DFT results

Formula	Space group	System	Method	Remark	Result	lab value
rhombohedral Na₂Li₂CaBi₂	R3̄m, No. 166	-	r2SCAN+SOC	-	theoretical maximum gap around the Fermi energy 0.406 eV; theoretical energy gap between occupied and unoccupied states 0.406 eV	-
monoclinic SrBi₂O₄	C2/m, No. 12	sulfur at the oxygen position (site 2 of 4), x_S = 6.25%	HSE	-	theoretical maximum gap around the Fermi energy 3.347 eV; theoretical energy gap between occupied and unoccupied states 3.347 eV	-
triclinic Ga₅Al₂Sb₇	P1, No. 1	-	GGA-PBEsol	-	theoretical maximum gap around the Fermi energy 0.408 eV; theoretical energy gap between occupied and unoccupied states 0.408 eV	-
rhombohedral CaY₂ZrO₆	R3, No. 146	titanium at the yttrium position (site 2 of 2), 1 out of 8	HSE	-	theoretical maximum gap around the Fermi energy 2.852 eV; theoretical energy gap between occupied and unoccupied states 2.773 eV; net spin magnetisation per cell 1 μ_B; maximum spin magnetic moment on a single atom 0.852 μ_B	-
triclinic InGa₃PAs₃	P1, No. 1	antimony at the arsenic position (next to 2 Ga and 2 In), 1 out of 12	r²SCAN	-	theoretical maximum gap around the Fermi energy 0.433 eV; theoretical energy gap between occupied and unoccupied states 0.433 eV	-
indium antimonide-I	-	bismuth at the antimony position, 1 out of 16	r2SCAN50	-	theoretical maximum gap around the Fermi energy 2.280 eV; theoretical energy gap between occupied and unoccupied states 2.280 eV	undoped InSb (sphalerite, F-43m): band gap 0.17 eV (300 K, direct)
delafossite cuprous aluminate	R3̄m, No. 166	silver at the copper position, 1 out of 16	HSE	-	theoretical maximum gap around the Fermi energy 3.421 eV; theoretical energy gap between occupied and unoccupied states 3.421 eV	-
orthorhombic selenium	P2₁2₁2₁, No. 19	neutral selenium self-interstitial, 32-atom simulation cell	HSE06+D3(BJ)	-	theoretical maximum gap around the Fermi energy 2.051 eV; theoretical energy gap between occupied and unoccupied states 2.051 eV	undoped Se (P3121): band gap 1.85 eV
tetragonal Ge₃Si₅	I4̄2m, No. 121	phosphorus at the germanium position (site 1 of 2), 1 out of 12	HSE	-	theoretical maximum gap around the Fermi energy 0.741 eV; theoretical energy gap between occupied and unoccupied states 0.000 eV	-
CsSc2F7	Cmmm	-	r²SCAN	-	theoretical maximum gap around the Fermi energy 6.182 eV; theoretical energy gap between occupied and unoccupied states 6.182 eV	-
BaTiO3	Amm2	Ru substituting for Ti, 1 in 6	HSE	doubtful: the cell isn't fully relaxed	theoretical maximum gap around the Fermi energy 1.806 eV; theoretical energy gap between occupied and unoccupied states 1.806 eV; net spin magnetisation per cell 2 μ_B; maximum spin magnetic moment on a single atom 1.213 μ_B	undoped BaTiO3 (tetragonal perovskite): band gap 3.2 eV (approximate value)
rhombohedral ScIn₂AlN₄	R3̄m, No. 166	neutral interstitial oxygen, 32-atom simulation cell	RS-DDH	-	theoretical maximum gap around the Fermi energy 2.422 eV; theoretical energy gap between occupied and unoccupied states 2.422 eV	-
Bi2Ge3O9	P63/m	Mn substituting for Bi, 1 in 4	GGA-PBEsol	-	theoretical maximum gap around the Fermi energy 1.768 eV; theoretical energy gap between occupied and unoccupied states 1.768 eV	-
Rb3FeO3	C2/m	Mg substituting for Fe, 1 in 6	DD-r2SCANH	-	theoretical maximum gap around the Fermi energy 2.643 eV; theoretical energy gap between occupied and unoccupied states 2.643 eV; net spin magnetisation per cell 4 μ_B; maximum spin magnetic moment on a single atom 3.963 μ_B	-
monoclinic CuAlSSe	Cc, No. 9	-	HSE	-	theoretical maximum gap around the Fermi energy 2.688 eV; theoretical energy gap between occupied and unoccupied states 2.688 eV	-
monoclinic KTl₂Br₃	C2/m, No. 12	chlorine at the bromine position (site 2 of 2), 1 out of 15	r²SCAN	-	theoretical maximum gap around the Fermi energy 3.255 eV; theoretical energy gap between occupied and unoccupied states 3.255 eV	-